Computed values

DFT (r2SCAN) predicts that SnIn3Ir in C2/m has a 5d-projected electron count per Ir site in the occupied bands of 8.2, a mean energy of the filled iridium 5d states measured from the Fermi level of -2.69 eV, a 5s-projected electron count per In site in the occupied bands of 1.2, a mean energy of the filled indium 5s states measured from the Fermi level of -5.10 eV, a 5p-projected electron count per In site in the occupied bands of 1.8 and a mean energy of the filled indium 5p states measured from the Fermi level of -3.56 eV.

r2SCAN+rVV10 predicts that CdKSbBr6 in P312 has an effective mass of holes in the a–b plane of 7.1 mₑ and a m*_h,∥c of 2.6 mₑ.

r2SCAN+rVV10 shifted to the HSE06 gap gives Tl2BaCeSe4 in P2/m a n_∞ of 2.82, an ε_∞ of 7.97, a refractive index at a wavelength of 589 nm of 2.92, a long-wavelength Δn of 0.227, a birefringence at 589 nm of 0.476 and a direct absorption onset at α = 1 μm⁻¹ of 1.30 eV.

r2SCAN shifted to the HSE06 gap gives Li5Ca9(BO3)7F2 in P1 a direct absorption onset at α = 1 μm⁻¹ of 7.10 eV, a calculated blueshift of the absorption onset from the bandgap of 1.08 eV, a direct absorption onset at α = 10 μm⁻¹ of 7.89 eV, an α_direct at λ = 589 nm of 0.00 per μm and an ideal solar cell efficiency for a 0.5 μm thick absorber with direct absorption only of 0.0 %.

DFT (r2SCAN) gives Zn3Cr4Ta2N3 in C2/c a 5d-projected electron count per Ta site in the occupied bands of 3.9, a mean energy of the filled tantalum 5d states measured from the Fermi level of -3.10 eV, a 3d-projected electron count per Cr site in the occupied bands of 4.9, a mean energy of the filled chromium 3d states measured from the Fermi level of -2.92 eV, a 3d-projected electron count per Zn site in the occupied bands of 9.9 and a mean energy of the filled zinc 3d states measured from the Fermi level of -7.72 eV.

r2SCAN+rVV10 predicts that PaBaTlS4 in I4mm has an electron effective mass in the ab plane of 1.9 mₑ.

r2SCAN shifted to the HSE06 gap gives CsNiC2N2Cl in I4/mmm an index of refraction at 589 nm for light polarized perpendicular to the c-axis of 1.80 and a n_c(589 nm) of 1.78.

r2SCAN+rVV10 gives AlGaZnTe2Se2 in C2 a V/N of 27.1 Å³ per atom.

DFT (r2SCAN) predicts that GaPdScY in Amm2 has an interband contribution to ε_2 at 3 eV of 9.5 and an interband contribution to ε_2 at 5 eV of 7.4.

DFT (r2SCAN) predicts that AlPtHf in P-62c has a real part ε_1 of the complex permittivity for 633 nm light of 5.4 and a dielectric loss factor ε″ at 633 nm wavelength of 27.

DFT (r2SCAN) gives Fe4ZrSc in F-43m an unscreened Drude plasma energy of 3.14 eV, a lowest plasmon excitation energy of 9.21 eV, a plasmonic quality factor −ε_1/ε_2 at 633 nm of 0.12, a solar energy absorption of an opaque layer of 41 %, a light transmittance τ_v of a 10 nm layer of 20 % and an average interband ε₂ between 800 and 2500 nm of 42.

r2SCAN + spin-orbit coupling gives Ca2Mn2O2SeS in Cm a MCA constant of 0.088 MJ/m³ and a magnetic anisotropy ΔE of 0.042 meV per magnetic atom.

DFT (r2SCAN) gives TaAcRa2O6 in C2/m a 6d-projected electron count per Ac site in the occupied bands of 1.3, a band center ε_6d − E_VBM of occupied Ac states of -2.43 eV, a 5f-projected electron count per Ac site in the occupied bands of 0.6, a band center ε_5f − E_VBM of occupied Ac states of -1.93 eV, a 5d-projected electron count per Ta site in the occupied bands of 2.4 and a band center ε_5d − E_VBM of occupied Ta states of -2.98 eV.

DFT (r2SCAN) gives PtY4AsS2 in P2/m an unscreened Drude plasma energy of 2.63 eV, a minimum unscreened plasma energy over polarizations of 2.20 eV, a lowest plasmon excitation energy of 12.95 eV, a solar energy absorption of an opaque layer of 59 %, a light transmittance τ_v of a 10 nm layer of 51 % and a hyperbolic window width of 0.00 eV.

r2SCAN+U predicts that MnLaSrSbO6 in Pc has an avg. Bader vol. (Sr) of 16.0 Å3, an avg. Bader vol. (La) of 18.2 Å3, an avg. Bader vol. (Mn) of 9.5 Å3, an avg. Bader vol. (Sb) of 8.8 Å3 and an avg. Bader vol. (O) of 13.4 Å3.

r2SCAN+rVV10 predicts that Sn2NaCl5 in Pnnm has a C44 of 11.6 GPa, a C55 of 12.9 GPa and a C66 of 15.4 GPa.

DFT (r2SCAN) gives ZrTiTaNb in F-43m a lightness (L*) of 73, an a* coordinate in CIELAB color space of 7, a color parameter b* of -1 and a colour coordinate C* (CIELAB) of 7.

DFT (r2SCAN) gives IrCoTi2 in Fm-3m a C11 of 293 GPa, a C12 of 156 GPa and a C44 of 102 GPa.

DFT (r2SCAN) gives the 193Ir Mössbauer spectrum of PuIr4B4 in P42/n an isomer shift at Ir nuclei with respect to a metallic Ir absorber of 0.14 mm/s.

r2SCAN+U gives CoSr4O6 in R-3c a bulk modulus of 102 GPa.

DFT (r2SCAN) predicts that Ir2NiY4 in R-3m has a heat of formation of -0.71 eV/atom.

r2SCAN+rVV10 gives Cs3La2Br9 in R-3c a calculated min. direct gap of 4.04 eV.

DFT (r2SCAN) gives SnTl2Eu in Cmcm a Eu spin moment magnitude (with SOC) of 6.86 μB.

r2SCAN shifted to the HSE06 gap gives HfAgRbS3 in P21/m a calculated blueshift of the absorption onset from the bandgap of 0.71 eV, a direct absorption onset at α = 10 μm⁻¹ of 3.30 eV, an α_direct at λ = 589 nm of 0.35 per μm and an ideal solar cell efficiency for a 0.5 μm thick absorber with direct absorption only of 12.0 %.

DFT (r2SCAN) gives Al2PtRh in P4/mmm a volume-specific absorption cross-section σ_abs/V of a small sphere in H₂O (400–700 nm) of 24 μm²/μm³ and a volume-specific absorption cross-section σ_abs/V of a small sphere in H₂O (700–1350 nm) of 5.8 μm²/μm³.

DFT (r2SCAN) predicts that VZnTeO6 in C2/c has an on-site magnetic moment m_V of 0.77 μB.

DFT (r2SCAN) predicts that V4PbBa3O14 in P-1 has a 3d-projected electron count per V site in the occupied bands of 3.0, a band center ε_3d − E_VBM of occupied V states of -2.99 eV, a 2p-projected electron count per O site in the occupied bands of 4.9 and a band center ε_2p − E_VBM of occupied O states of -2.00 eV.

r2SCAN+U+rVV10 gives Cu2NpBr6 in P21/c a d_NN(Cu–Br) of 2.35 angstrom and a d_NN(Np–Br) of 2.77 angstrom.

DFT (r2SCAN) gives NbTiSi2As2 in P4mm an interband contribution to ε_2 at 0.5 eV of 18, an interband contribution to ε_2 at 0.75 eV of 17, an interband contribution to ε_2 at 1 eV of 19, an interband contribution to ε_2 at 1.25 eV of 16, an interband contribution to ε_2 at 1.5 eV of 13 and an interband contribution to ε_2 at 2 eV of 19.

DFT (r2SCAN) gives Pr5Ga3 in P4/ncc a V/N of 29.0 Å³ per atom. In experiments on Pr5Ga3 (P4/ncc), the volume is 28.56 Å³/atom (diffraction).

DFT (r2SCAN) predicts that AlTaCo2 in P4/mmm has an avg. Bader vol. (Co) of 15.9 Å3, an avg. Bader vol. (Ta) of 13.6 Å3 and an avg. Bader vol. (Al) of 7.4 Å3.

DFT (r2SCAN) gives RuV3 in Cmcm a heat of formation of -0.34 eV/atom.